compound; space group; system; functional; cell volume per atom [Å3/atom]; measured
PbH₂; Pnma; -; PBEsol; 15.5; -
CuCrAsI; R3m; (0001) plane strained biaxially by +2%; PBE; 23.3; -
KAlSTe; Pmm2; -; PBE+D4; 31.7; -
Si₃Ge₂Sn; P3m1; -; PBE; 24.0; -
Ta₂O₅; Pmmn; -; PBE; 14.2; Ta2O5 (Pmmm): volume = 12.73 Å³/atom (diffraction)
PtCu₅Al₂; R-3m; at 6 gigapascals; r2SCAN; 12.2; -
SnGe; F222; (100) plane strained biaxially by -3.6%; PBEsol; 21.9; -
FeSi-type CoSi; -; +2% [001] uniaxial strain; GFN1-xTB (tight binding); 11.6; -